cubic copper(I) iodide (CuI) (space group F-43m, cubic), in the unit cell of CuAt by PET-MAD-S 1.6 (machine-learned potential) (remark: without LO-TO splitting) → highest-frequency Γ mode without LO–TO splitting 99 cm-1 [experiment: unstrained CuI (F-43m): highest zone-centre phonon = 133 cm⁻¹ (single crystal, 80 K, Raman)]
orthorhombic ordered Cd0.2Zn0.8S0.6Te0.4 (space group Imm2, orthorhombic) by PBEsol (remark: without LO-TO splitting) → highest-frequency Γ mode without LO–TO splitting 295 cm-1
TiIrCu (space group Cmcm) by r2SCAN (remark: without LO-TO splitting) → highest-frequency Γ mode without LO–TO splitting 289 cm-1
tetragonal Sc10CuAu intermetallic (space group I4/mmm, tetragonal) by PBEsol (remark: without LO-TO splitting) → highest-frequency Γ mode without LO–TO splitting 216 cm-1